Calculated properties

Y2Zr2N3 (R-3m) by DFT-r2SCAN => volume 15.4 Å³/atom
Rb24Pb7SnF48 (P1), no spin by DFT-r2SCAN => volume 20.4 Å³/atom
CsSmW2O8 (C2/c) by DFT-HSE06 (remark: 4f levels left out) => calculated least direct gap 5.14 eV
Ba2CdTe3 (Pnma) by DFT-r2SCAN => volume 38.3 Å³/atom; vs lab value: volume 37.20 Å³/atom (293 K, diffraction)